Computed values

| compound | symmetry | case | measured | method | remark | result |
|---|---|---|---|---|---|---|
| Ti2LaKO6 | #123 | at the lattice parameters of KLaHf2O6 | - | AM05 | - | computed band gap Eg 1.5 eV |
| PbSnSr6O2 | #123 | P4/mmm chemical order, 67% hetero-pairs | - | PBE0 | - | computed band gap Eg 0.5 eV |
| SnSb2S2Te2 | - | freestanding sheet | - | revPBE | doubtful | E_vac − E_CBM 4.1 eV |
| NiIrRu2 | #25 | +1% [100] uniaxial strain | - | DFT-PBEsol | - | lattice parameter a 2.711 Å; lattice parameter b 4.184 Å; unit-cell parameter c 4.568 Å; crystallographic density Dx 14.52 g/cm³; average nearest-neighbor distance 2.572 Å; minimum first-shell distance around Ir 2.559 Å |
| AlCuNiTi | #99 | - | - | DFT-PBE | doubtful | D(E) averaged from about 0.2 eV below to about 0.2 eV above EF 0.784 states/eV per atom; Fermi velocity averaged over the Fermi surface 3.681 10⁵ m/s |
| α-NaH2N | #70 | +3% [001] uniaxial strain | - | mBJ | doubtful | hole eff. mass (directional harmonic avg.) 4.427 m₀ |
| InAu | #123 | - | - | rSCAN | doubtful | Fermi velocity averaged over the Fermi surface 11.01 10⁵ m/s |
| HgZnS2 | P3m1 | +2% uniaxial strain along [11-20] | - | HSE06@PBE | - | computed band gap Eg 0.9 eV |
| Sn3SiGe4 | #38 | +1.6% [001] uniaxial strain | - | DFT-PBE | - | lattice parameter a 4.267 Å; lattice parameter b 8.545 Å; unit-cell parameter c 12.39 Å; crystallographic density Dx 4.962 g/cm³; average nearest-neighbor distance 2.572 Å; minimum first-shell distance around Sn 2.639 Å |
| CrAlHfN3 | I4mm | - | - | DFT-PBE | - | computed band gap Eg 0.0 eV |
| anti-K2NiF4-type Ca4As2O | - | - | - | PET-OMAD-S (machine-learned potential) | - | C44 39.03 GPa; Poisson's ratio (Voigt–Reuss–Hill average) 0.208; polycrystalline P-wave velocity 5.755 km s⁻¹; shear sound speed (polycrystalline) 3.495 km s⁻¹; elastic Debye temperature θD 409.7 K |
| Pd3Co5Fe8 | #35 | - | - | DFT-PBE | - | volume per atom 12 Å³/atom |
| trigonal Te | P3121 | +1.5% biaxial strain in the (10-10) plane | unstrained Te (crystalline tellurium, P3121): highest zone-centre phonon 142 cm⁻¹ (Raman scattering) | PET-OMAD-S (machine-learned potential) | without LO-TO splitting | highest Γ-point phonon frequency 114 cm^-1 |
| cubic perovskite barium titanate | - | -1% [111] uniaxial strain | unstrained BaTiO3 (Pm-3m): volume 12.86 Å³/atom (diffraction) | rigid-ion Morse (force field) | - | volume per atom 13 Å³/atom |
| Ge2SeTe | - | freestanding sheet, uniaxial strain εyy = -1%, y in-plane and ⊥ shortest lattice vector | - | LDA+SOC | - | hole eff. mass (directional harmonic avg.) 0.216 m₀ |
| PbZnMg10 | #189 | biaxial ε∥ = +0.75%, (0001) plane | - | DFT-PBEsol | - | D(E) averaged from about 0.4 eV below to about 0.4 eV above EF 0.386 states/eV per atom; energy relative to the unstrained structure 0.376 meV/atom; half-trace of the in-plane stress tensor (compression negative) 0.469 GPa |